Calculated properties

ordered RuAl0.75In2.25 (P1, triclinic), (001) in-plane biaxial strain of +2.4% by HSE06 -> computed lowest direct bandgap 0.950 eV
ZrSn3O8 (Pmmm, orthorhombic) by PBEsol -> mean atomic volume 12.3 Å³/atom
CdGa2S4 (P-42m) by PBEsol -> electron band mass 0.21 mₑ [experiment: CdGa2S4 (I-4): electron mass = 0.19 m_e (single crystal, in the basal plane, 10 K, analysis of measured exciton spectra)]
CoNiW2P4 (P-3m1) by rev-vdW-DF2 -> near-Fermi-level density of states (DOS, window half-width ≈ 0.2 eV) 0.332 states/eV per atom